formula, space group, system, theory, remark, result, expt.
Cs2GeP2, "Ibam, No. 72", -3.6% (100) biaxial strain, r2SCAN+SOC, -, "energy relative to the unstrained cell 16.37 meV/atom; mean in-plane stress, positive in tension -2.153 GPa", -
CoPtW2P4, "P-3m1, No. 164", -, OFR2, -, volume 14.0 Å³ per atom, -
Co3Al2Ge, Cmmm, -, PBEsol, -, longitudinal speed of sound in a polycrystal 6.638 km/s; transverse speed of sound in a polycrystal 3.623 km/s; elastic Debye temperature 534.6 K, -
CuPd2In, "Fm-3m, No. 225", -, PBEsol, without LO-TO splitting, highest zone-center phonon 192 cm⁻¹, -
Ba2LaSbO6, "C2/m, No. 12", lattice fixed to that of Ba2LaBiO6, PBEsol, -, static dielectric constant 32.1, "unstrained Ba2LaSbO6 (R-3): static permittivity = 15.8 (polycrystal, resonant modes of a filled microwave cavity)"
LaCu2SnGe, "I4mm, No. 107", -, r2SCAN+SOC, -, density of states within about 0.2 eV of the Fermi level 0.294 states/eV per atom, -
BaPtZn2Si, I4mm, -, PBEsol, without LO-TO splitting, highest zone-center phonon 312 cm⁻¹, -
HfRuSb, F-43m, -, PBEsol+DMFT, -, largest lasting moment of a d shell in the paramagnet 0.114 μB; largest instantaneous moment of a d shell 1.436 μB; mass enhancement of the quasiparticles 1.068, -
ordered TaNbVAs0.5P2.5, "Cm, No. 8", -, AM05, -, density of states within about 0.4 eV of the Fermi level 0.331 states/eV per atom, -
ordered Ba1.5Sr1.5BPO3, "P-6m2, No. 187", -, MACE-MPA-0 (machine-learned potential), -, formation energy -2.37 eV per atom, -
In4AlNSb4, "R3m, No. 160", -, PBEsol, without LO-TO splitting, highest zone-center phonon 503 cm⁻¹, -
W2Al, P-3m1, -, HSE06, -, elastic Debye temperature 377.2 K, -
ZrSn3Te8, "P2/m, No. 10", -, OFR2, -, density of states within about 0.4 eV of the Fermi level 0.713 states/eV per atom, -
ordered Hf0.5Zr0.5W2, "F-43m, No. 216", -, optB88-vdW, -, formation energy -0.16 eV per atom, -
Cd2Mg4S5Se, "R3m, No. 160", -, PBEsol, -, calculated band gap 1.84 eV, -
Li2ZnGeTe4, I-4, -, HISS+SOC, -, electron effective mass 0.58 electron masses, -